Calculated properties

Within PBE+D3, orthorhombic In2GaP3 [Imm2] (-0.75% uniaxial strain along [100]) is found to have a cell volume per atom of 24.0 Å³ per atom.
monoclinic CoCuAl [Pm] (at 7.5 GPa) was studied in EAM (force field), where its cell volume per atom equals 12.5 Å³ per atom.
cubic boron antimonide was studied in SevenNet-0 (machine-learned potential), where its cell volume per atom equals 18.4 Å³ per atom.
In experiments on CaAu2Si2 (I4/mmm), the volume is 18.70 Å³/atom (diffraction). Within GGA-PBEsol, tetragonal CaAu2Si2 [I4/mmm] is found to have a cell volume per atom of 18.5 Å³ per atom.
Within GGA-PBE, rhombohedral PbSn3S4 [R-3m] (at 1.5 GPa) is found to have a cell volume per atom of 24.8 Å³ per atom.
Within GGA-PBE, tetragonal TiNb3Co8 [P-4m2] (-0.5% biaxial strain in the (001) plane) is found to have a cell volume per atom of 12.5 Å³ per atom.
Within GGA-PBE, Y2Pt2BiSb [R3m] is found to have a cell volume per atom of 24.8 Å³ per atom.
Within PBE+D3, orthorhombic GaAlNSb [Pmm2] is found to have a cell volume per atom of 18.7 Å³ per atom.